First-principles data

GGA-PBE predicts that La2O3 [P-3m1] (+2.4% biaxial strain in the (10-10) plane) has a softest optical mode frequency at q = 0 (negative if unstable) of 101.5 cm^-1.

r²SCAN gives CdZnSe2 [P3m1, #156] a V/N of 25.7 Å³ per atom.

PET-OMAD-S (machine-learned potential) gives Cd2SeTe [P-4m2, #115] a V/N of 31.1 Å³ per atom.

GGA-PBE gives Hf3GeO8 [P4/mmm, #123] an E_f of -2.81 eV/atom.

LDA predicts that Pt2SSe3 [Pm, #6] (Pm ordered phase, 33% dissimilar pairs) has an electronic DOS in a window of about ±0.4 eV centered on the Fermi energy of 0.293 states/eV per atom and an energy relative to the P2/m ordering of 2.484 meV per atom.

rSCAN gives NbWIr6 [P-6m2, #187] (-1% [0001] uniaxial strain) an electronic DOS in a window of about ±0.2 eV centered on the Fermi energy of 0.420 states/eV per atom.

HSE06@PBE gives HfZr3Se8 [Amm2] a calculated electronic band gap of 1.27 eV.

HSE06@PBE gives MgCdS2 [P3m1] (+1% uniaxial strain along [1-100], other dimensions held) a calculated smallest valence-to-conduction band gap at the same k-point of 2.789 eV.

PW91 predicts that Ru2FeNi [C2/m] (+1.2% biaxial strain in the (001) plane) has a magnetization M of 0.59 Bohr magnetons per atom.

GFN1-xTB (tight binding) gives Al2Ga2P3As [Pm, #6] (-0.8% [100] uniaxial strain) a V/N of 21.9 Å³ per atom.

GGA-PBEsol gives Mn3Sn [P6_3/mmc, #194] a magnetization M of 1.26 Bohr magnetons per atom.

GGA-PBEsol gives ScAlO3 perovskite (+1.5% isotropic strain within the (010) plane) a strain energy per atom of 5.027 meV per atom and an average of the two in-plane principal stresses (tension taken as positive) of 5.964 GPa.

PET-OMat-S (machine-learned potential) predicts that InGaNAs [R3m, #160] (-2% isotropic strain within the (11-20) plane) has a strain energy per atom of 4.727 meV per atom and an average of the two in-plane principal stresses (tension taken as positive) of -2.057 GPa.

PW91 predicts that a sheet of WS2 (+2% uniaxial strain in its plane, at right angles to a shortest lattice vector) has a CBM depth below vacuum of 4.10 eV.

GGA-PBEsol predicts that PbSnO3 [Amm2, #38] (+2.25% biaxial strain in (010), no Poisson relaxation) has a calculated smallest valence-to-conduction band gap at the same k-point of 1.562 eV. Measurements on unstrained PbSnO3 (Fd-3m) find a band gap of 2.8 eV (powder, UV-vis diffuse reflectance).

MACE-MPA-0+D3(BJ) (machine-learned potential) predicts that GaAl4Sb5 [Imm2] has an E_f of -0.09 eV/atom.